Calculated properties

compound, symmetry, case, method, result, measured
Sr2ZrSnO6, Pmm2, -, DFT-PBEsol, energy of formation -2.82 eV per atom, -
orthorhombic Ga₂STe₂, Imm2, +0.75% biaxial strain parallel to (100), DFT-HSE06, volume 29.8 Å³ per atom, -
Ba2CaCu2Tl2O8, I4/mmm, at 8 GPa, PBEsol+DMFT, calculated band gap 0.00 eV, -
CrCo4Ga3, P4/mmm, at 12 GPa, DFT (LDA), calculated band gap 0.00 eV, -
monoclinic MnTiTe₄, C2/m, under 4 GPa, r2SCAN+rVV10, longest distance from Ti to its first shell of neighbours 2.725 Å; change in volume -8.964 %, -
stibivanite (Sb₂VO₅), C2/c, magnetic ordering: ferromagnetic, DFT-r2SCAN, net moment 0.12 μB per atom, -
NbSn2Se2Te4, P3m1, -, r2SCAN+rVV10, density 6.544 g/cm³; mean distance to the nearest neighbour 2.896 Å; lattice constant a 3.640 Å; lattice constant c 22.09 Å; mean distance from the Sn site to its 6 nearest neighbours 3.025 Å, -
α-cristobalite SiO₂, -, -, DFT-PBEsol, lowest optical phonon at the zone centre (negative if imaginary) 45.01 cm⁻¹; mean electronic relative permittivity 2.253; long-wavelength refractive index (mean over directions) 1.501; birefringence (extraordinary less ordinary index) -0.004, "electronic permittivity 2.202 (along c), refractive index 1.52 (keatite, at 589 nm, anisotropic crystal), size of the birefringence 0.003 (α-cristobalite, at 589 nm, approximate value)"